Computed values

GeBi2S2Te2 (space group R3m, no. 160) by rVV10 => cell length a 4.203 angstrom, lattice parameter c 39.81 angstrom, ρ_calc 6.624 g/cm3, nearest-neighbor distance averaged over all atoms 2.893 angstrom, shortest bond length from Te to its first coordination sphere 3.129 angstrom, distance from tellurium to the furthest atom in its first coordination sphere 3.210 angstrom
Co3Ni4Cu (space group P4mm, no. 99) by DFT (PBE) => cell length a 2.490 angstrom, lattice parameter c 14.22 angstrom, ρ_calc 8.954 g/cm3, nearest-neighbor distance averaged over all atoms 2.471 angstrom, shortest bond length from Co to its first coordination sphere 2.438 angstrom, distance from cobalt to the furthest atom in its first coordination sphere 2.571 angstrom
ReO3-type WO3 by r2SCAN meta-GGA => cell length a 3.808 angstrom, ρ_calc 6.973 g/cm3, nearest-neighbor distance averaged over all atoms 1.904 angstrom, shortest bond length from W to its first coordination sphere 1.904 angstrom, distance from tungsten to the furthest atom in its first coordination sphere 1.904 angstrom [experiment: a = 3.772 Å (powder); WO3 (monoclinic, P21/c): density = 7.2 g/cm³]
Gd5GaAl2 (space group I4/mcm, no. 140) by PBE+U => cell length a 7.796 angstrom, lattice parameter c 14.44 angstrom
α-CdSO4 (space group Pmn21, no. 31), biaxially strained by +2% in the (100) plane by DFT (PBE) => cell length a 6.491 angstrom, lattice parameter b 4.955 angstrom, lattice parameter c 4.985 angstrom, ρ_calc 4.319 g/cm3, nearest-neighbor distance averaged over all atoms 1.621 angstrom, shortest bond length from S to its first coordination sphere 1.475 angstrom [experiment: CdSO4 (Pmn21): a = 6.558, b = 4.698, c = 4.719 Å (diffraction, on the paper's own axes); unstrained CdSO4 (orthorhombic, Pmn21): density = 4.69 g/cm³ (298 K)]
WNbSe3Te (space group P3m1, no. 156), biaxially strained by +3% in the (0001) plane by rev-vdW-DF2 => cell length a 3.539 angstrom, lattice parameter c 12.94 angstrom, ρ_calc 7.588 g/cm3, nearest-neighbor distance averaged over all atoms 2.632 angstrom, shortest bond length from W to its first coordination sphere 2.580 angstrom, distance from tungsten to the furthest atom in its first coordination sphere 2.751 angstrom
La3YO6 (space group P3m1, no. 156), uniaxial [1-100] strain of -1% by DFT (PBE) => cell length a 3.861 angstrom, lattice parameter c 12.25 angstrom, ρ_calc 6.259 g/cm3, nearest-neighbor distance averaged over all atoms 2.373 angstrom, shortest bond length from La to its first coordination sphere 2.327 angstrom, distance from lanthanum to the furthest atom in its first coordination sphere 2.700 angstrom
TaPbSe2 (space group P-6m2, no. 187) by DFT-LDA => cell length a 3.397 angstrom, lattice parameter c 9.290 angstrom, ρ_calc 9.766 g/cm3, nearest-neighbor distance averaged over all atoms 2.672 angstrom, shortest bond length from Ta to its first coordination sphere 2.566 angstrom, distance from tantalum to the furthest atom in its first coordination sphere 2.566 angstrom [experiment: a = 3.44, c = 9.35 Å (diffraction)]
Na6SbBi (space group P-6m2), +1% uniaxial strain along [0001] by DFT (PBEsol) => cell length a 5.354 angstrom, lattice parameter c 9.626 angstrom, ρ_calc 3.256 g/cm3, nearest-neighbor distance averaged over all atoms 3.134 angstrom, shortest bond length from Bi to its first coordination sphere 3.091 angstrom, distance from bismuth to the furthest atom in its first coordination sphere 3.497 angstrom
Sn3Ge5 (space group P3m1, no. 156), uniaxial [11-20] strain of +2.25% by DFT (PBEsol) => cell length a 4.223 angstrom, lattice parameter c 13.96 angstrom, ρ_calc 5.455 g/cm3, nearest-neighbor distance averaged over all atoms 2.573 angstrom, shortest bond length from Ge to its first coordination sphere 2.500 angstrom, distance from germanium to the furthest atom in its first coordination sphere 2.646 angstrom
MgBi2TiO6 (space group R3), -1.6% biaxial strain in the (0001) plane by DFT-LDA => cell length a 5.435 angstrom, lattice parameter c 13.82 angstrom, ρ_calc 8.262 g/cm3, nearest-neighbor distance averaged over all atoms 2.007 angstrom, shortest bond length from O to its first coordination sphere 1.873 angstrom, distance from oxygen to the furthest atom in its first coordination sphere 2.356 angstrom
Cd5ZnS6 (space group P3m1, no. 156), biaxially strained by -1% in the (0001) plane by DFT (PBEsol) => cell length a 4.018 angstrom, lattice parameter c 20.17 angstrom, ρ_calc 4.828 g/cm3, nearest-neighbor distance averaged over all atoms 2.461 angstrom, shortest bond length from S to its first coordination sphere 2.319 angstrom, distance from sulfur to the furthest atom in its first coordination sphere 2.519 angstrom